DFT results

1. Mn₄Al₅Sn intermetallic in No. 129: r²SCAN V/N 15.8 Å^3/atom
2. ilmenite-type potassium metaantimonate: rev-vdW-DF2 V/N 15.6 Å^3/atom; vs experiment: volume 15.11 Å³/atom (diffraction)
3. MgPb intermetallic in No. 123: r²SCAN V/N 25.6 Å^3/atom
4. Na₂MgBeH₆ (sodium magnesium beryllium hydride) in No. 225: r²SCAN V/N 9.1 Å^3/atom
5. Dy₅Pd₂Pb intermetallic in No. 140: r²SCAN V/N 25.7 Å^3/atom
6. NbCu₄Al₈H (niobium copper aluminum hydride) in No. 107, spin-unpolarized: r²SCAN V/N 13.3 Å^3/atom
7. ZnInAlO₄ (zinc indium aluminum oxide) in No. 10: r²SCAN V/N 11.2 Å^3/atom
8. A15 Mo₃Sn: PBEsol V/N 16.2 Å^3/atom
9. α-sodium aluminate in No. 166: r²SCAN V/N 9.4 Å^3/atom
10. Ba2ZrTiO6 in Fm-3m: r2SCAN+rVV10 V/N 13.6 Å^3/atom
11. SrAuSi (strontium gold silicide) in No. 119: r²SCAN V/N 24.4 Å^3/atom
12. ScGeO₂N in No. 12: HSE06 V/N 11.9 Å^3/atom
13. LaGaGe (lanthanum gallium germanide) in No. 109: r²SCAN V/N 23.4 Å^3/atom
14. Cu3As in P63/mmc: r²SCAN V/N 13.7 Å^3/atom; vs experiment: Cu3As (P-3c1): volume 13.48 Å³/atom (diffraction)
15. Li2CaO2 in P-3m1: r²SCAN V/N 10.4 Å^3/atom
16. Ta₃BSe in No. 63: r2SCAN+rVV10 V/N 15.9 Å^3/atom